Crystal	Symmetry	Case	Functional	Remark	Result	experiment
GaBN2	P-62m	-	r2SCAN+rVV10	-	calculated smallest direct gap 2.838 eV	-
RuS₄Sn	Cmmm	-	PET-OMat-S (machine-learned potential)	-	volume 20.9 Å³/atom	-
AgCoCu₂	R-3m	-	PBEsol	-	energy of formation 0.21 eV/atom	-
BaSrMg4As4	P-3m1	-	PBE	-	lowest optical phonon at the zone centre (negative if imaginary) 56.46 cm⁻¹	-
Pb₆SSe₂Te₃	C2/m	-	PET-OMAD-S (machine-learned potential)	without LO-TO splitting	top optical phonon 151 cm-1	-
AlGaO₃	P2₁	+1.5% uniaxial strain along [100]	HSE06@PBE	-	calculated band gap 5.12 eV	AlGaO3 (alloy, R-3c): band gap 6.45 eV (film, XPS energy-loss onset)
N₃TaV₂	P-6m2	-	PBEsol	doubtful	density of states within about 0.2 eV of the Fermi level 0.123 states/eV per atom	-
NbSe₂	-	free-standing 2D crystal	r2SCAN	without LO-TO splitting	top optical phonon 295 cm-1	-
1T-PtS₂	P-3m1	-3.6% biaxial strain in the (0001) plane	GFN1-xTB (tight binding)	-	lowest optical phonon at the zone centre (negative if imaginary) -340.1 cm⁻¹	-
TiAl2	Cmmm	-	PET-OMAD-S (machine-learned potential)	-	volume 15.6 Å³/atom	volume 16.09 Å³/atom (diffraction)
SnGe	P63/mmc	-	WC	-	longitudinal speed of sound in a polycrystal 3.433 km/s; transverse speed of sound in a polycrystal 1.529 km/s; elastic Debye temperature 176.9 K	-
zinc-blende ClCu	-	-	GFN1-xTB (tight binding)	-	mean electron mass 0.41 m_e	electron mass 0.4 m_e (cubic (Td), single crystal)
Mn3Co2IrGe6	Cmmm	-	PBEsol	-	volume 14.5 Å³/atom	-
bcc Cu	-	-	LDA	-	density of states within about 0.2 eV of the Fermi level 0.295 states/eV per atom; mean Fermi velocity 11.07 10⁵ m/s; energy relative to the I4/mmm structure 2.16 meV/atom	-
Ag11CuSn4	Pm	-3% biaxial strain in the (001) plane, other dimensions held	PBE	doubtful: the k-mesh, or the interpolation on it, may be too coarse	density of states within about 0.4 eV of the Fermi level 0.250 states/eV per atom	-
In4GaAlN6	Cm	-2.4% uniaxial strain along [100]	PBEsol	-	volume 13.6 Å³/atom	-